{"compound": "L12 AgPt3", "method": "EAM (force field)", "atomic volume [Å³ per atom]": 15.1, "experimental value": "volume = 14.83 Å³/atom (diffraction)"}
{"compound": "ScAg4", "space_group": "#87", "method": "DFT-PBEsol", "atomic volume [Å³ per atom]": 17.2, "experimental value": "volume = 17.58 Å³/atom (diffraction)"}
{"compound": "B2 ScCu", "space_group": "#221", "method": "DFT-PBEsol", "atomic volume [Å³ per atom]": 16.5, "experimental value": "volume = 17.26 Å³/atom (diffraction)"}
{"compound": "cubic boron arsenide", "space_group": "#216", "system": "+2.4% strain applied along the [001] axis", "method": "DFT (LDA)", "atomic volume [Å³ per atom]": 13.6, "experimental value": "unstrained BAs (F-43m): volume = 13.63 Å³/atom (diffraction)"}
{"compound": "ringwoodite (magnesium orthosilicate)", "method": "vdW-DF-C09", "atomic volume [Å³ per atom]": 9.5, "experimental value": "volume = 9.36 Å³/atom (diffraction)"}
{"compound": "TiAl2", "space_group": "#63", "method": "DFT-PBEsol", "atomic volume [Å³ per atom]": 15.8, "experimental value": "TiAl2 (Cmmm): volume = 16.09 Å³/atom (diffraction)"}
{"compound": "delafossite CuInO2", "space_group": "R-3m", "method": "DFT-PBE", "atomic volume [Å³ per atom]": 14.2, "experimental value": "volume = 13.60 Å³/atom (diffraction)"}
{"compound": "ordered W0.25Mo0.75", "space_group": "#10", "method": "DFT (LDA)", "atomic volume [Å³ per atom]": 15.2}
{"compound": "Ag", "space_group": "Im-3m", "method": "SCC-DFTB (tight binding)", "atomic volume [Å³ per atom]": 19.3, "experimental value": "Ag (Fm-3m): volume = 16.87 Å³/atom (diffraction)"}
{"compound": "cubic SrF2", "space_group": "Fm-3m", "method": "PW91", "atomic volume [Å³ per atom]": 16.7, "experimental value": "volume = 16.26 Å³/atom (diffraction)"}
{"compound": "MoP", "space_group": "P-6m2", "system": "+1.5% uniaxial strain along [1-100]", "method": "PET-OMAD-S (machine-learned potential)", "atomic volume [Å³ per atom]": 14.2, "experimental value": "unstrained MoP (P-6m2): volume = 14.35 Å³/atom (diffraction)"}
{"compound": "D022 titanium trialuminide", "method": "PBE+SOC", "atomic volume [Å³ per atom]": 15.9}
{"compound": "C15 Laves phase TaV2", "system": "(001)-plane biaxial strain: +3%", "method": "DFT-PBEsol", "atomic volume [Å³ per atom]": 14.9, "experimental value": "unstrained TaV2 (Fd-3m): volume = 15.29 Å³/atom (diffraction)"}
{"compound": "wurtzite zinc telluride", "space_group": "#186", "method": "DFT-PBEsol", "atomic volume [Å³ per atom]": 27.7, "experimental value": "volume = 27.59 Å³/atom (diffraction)"}
{"compound": "K2O6BrCl", "space_group": "#160", "method": "DFT (LDA)", "atomic volume [Å³ per atom]": 15.0}
{"compound": "ZnSe (zinc selenide)", "space_group": "#194", "method": "optB88-vdW", "atomic volume [Å³ per atom]": 20.0, "experimental value": "ZnSe (F-43m): volume = 22.55 Å³/atom (diffraction)"}
{"compound": "omega-phase titanium", "system": "-1% strain applied along the [1-100] axis", "method": "DFT-PBEsol", "atomic volume [Å³ per atom]": 16.4, "experimental value": "unstrained Ti (P63/mmc): volume = 17.66 Å³/atom (diffraction)"}
{"compound": "3C-SiC", "space_group": "F-43m", "system": "at 5 GPa", "method": "PET-MAD-S 1.6+D3(BJ) (machine-learned potential)", "atomic volume [Å³ per atom]": 10.0, "experimental value": "SiC (F-43m) at ambient pressure: volume = 10.35 Å³/atom (diffraction)"}
{"compound": "Nb2ZrC3", "space_group": "#164", "method": "DFT-PBEsol", "atomic volume [Å³ per atom]": 11.5}
{"compound": "rock-salt TiN", "space_group": "Fm-3m", "method": "PW91", "atomic volume [Å³ per atom]": 9.7, "experimental value": "volume = 9.49 Å³/atom (diffraction)"}
{"compound": "ThCr2Si2-type BaPd2As2", "method": "DFT-PBEsol", "atomic volume [Å³ per atom]": 20.6}
{"compound": "HgF2", "space_group": "Fm-3m", "method": "r2SCAN+rVV10", "atomic volume [Å³ per atom]": 14.2, "experimental value": "volume = 14.17 Å³/atom (diffraction)"}
{"compound": "orthorhombic osmium diboride", "system": "(010)-plane biaxial strain: -1.2%", "method": "DFT (r2SCAN)", "atomic volume [Å³ per atom]": 9.0, "experimental value": "unstrained OsB2 (Pmmn): volume = 9.14 Å³/atom (diffraction)"}
{"compound": "cubic aluminum phosphide", "system": "(110)-plane biaxial strain: +0.8%", "method": "GFN1-xTB (tight binding)", "atomic volume [Å³ per atom]": 21.7}
{"compound": "TaRu2Al", "space_group": "#123", "method": "DFT-PBEsol", "atomic volume [Å³ per atom]": 14.4}
{"compound": "Nowotny–Juza lithium zinc phosphide", "system": "-0.5% strain applied along the [001] axis", "method": "DFT-PBEsol", "atomic volume [Å³ per atom]": 15.3, "experimental value": "unstrained LiZnP (F-43m): volume = 16.08 Å³/atom (diffraction)"}
{"compound": "Al2PAs", "space_group": "R3m", "method": "PET-OMAD-S (machine-learned potential)", "atomic volume [Å³ per atom]": 21.6}
{"compound": "chalcopyrite lithium indium telluride", "method": "DFT (LDA)", "atomic volume [Å³ per atom]": 30.9}
{"compound": "CaSr2Bi2", "space_group": "#164", "method": "DFT (LDA)", "atomic volume [Å³ per atom]": 35.9}
{"compound": "hexagonal sodium antimonide", "method": "rSCAN", "atomic volume [Å³ per atom]": 29.4, "experimental value": "volume = 29.48 Å³/atom (diffraction)"}
{"compound": "NaNSiO", "space_group": "#160", "method": "SCAN", "atomic volume [Å³ per atom]": 16.0}
{"compound": "Ni3Sn2O2", "space_group": "R-3m", "method": "DFT-PBEsol", "atomic volume [Å³ per atom]": 14.3}